HSEsol run on V-Au compound VAu2 (space group Cmcm, No. 63) finished: μ_spin(V) = 2.32 μB
r²SCAN+rVV10 run on C40 VSi2 finished: μ_spin(V) = 0.17 μB
rev-vdW-DF2 run on layered LiVO2 finished: μ_spin(V) = 1.16 μB
r²SCAN+U run on rock-salt VO finished: μ_spin(V) = 2.17 μB
LAK run on VOCl (space group Pmmn) finished: μ_spin(V) = 1.52 μB; vs measured: ordered moment = 1.3 μB (for V, 2 K, neutron powder diffraction)
r²SCAN+D4 run on NaV2O4 (space group C2/c) finished: μ_spin(V) = 1.15 μB
MS2 run on KV4O10 (potassium vanadium oxide) (space group Cmcm, No. 63) finished: μ_spin(V) = 0.26 μB
SCAN run on C15 ZrV2 (space group Fd-3m, No. 227) finished: μ_spin(V) = 1.49 μB
vdW-DF2 run on A15 V3Ga finished: μ_spin(V) = 0.00 μB
vdW-DF-cx run on corundum-type V2O3 (space group R-3c) finished: μ_spin(V) = 0.82 μB; vs measured: ordered moment = 1.2 μB (for V)
rev-vdW-DF2 run on Magnéli phase V5O9 (space group P-1, No. 2) finished: μ_spin(V) = 1.21 μB
PBE0 run on V4O7 (vanadium oxide) (space group P-1, No. 2) finished: μ_spin(V) = 1.48 μB
HSE06 hybrid DFT run on V5Ge3 (vanadium germanide) (space group I4/mcm, No. 140) finished: μ_spin(V) = 1.90 μB
DFT (PBEsol) run on V2CAs MAX phase finished: μ_spin(V) = 0.00 μB
vdW-DF-cx run on NaVSi2O6 (space group C2/c) finished: μ_spin(V) = 1.48 μB
SCAN run on VCl3 (space group R-3) finished: μ_spin(V) = 1.72 μB